DFT results

Formula  Symmetry  Case  Method  Result  experimental value
CdZnP2S6  C2  sheet, 2 layers  PBE+D3(BJ)  computed energy gap 2.07 eV  -
monoclinic TaNbN2  Cm, monoclinic  substitutional Sb on the Nb site (Sb_Nb) (site 1 of 2), 1 in 6  DFT-PBE  substitutional energy 5.28 eV  -
TiAl2  Cmmm  (100) surface, 3.9 Å film  r²SCAN+D3(BJ)-ATM  surface energy γ 2.06 J m-2  -
hexagonal BN  P-6m2, hexagonal  nanosheet, 2 layers  DFT-HSE06  computed direct gap Eg,dir 5.950 eV  BN (hexagonal (layered), P63/mmc): smallest direct gap 6.42 eV (film, 300 K, photocurrent excitation spectroscopy)